C4H16I4N2O2Pb (P21/c): calculated and measured properties

Volume: calculated: r2SCAN+rVV10 13.64 Å³/atom | measured: 13.91 Å³/atom (173 K, diffraction); 14.02 Å³/atom (293 K, diffraction)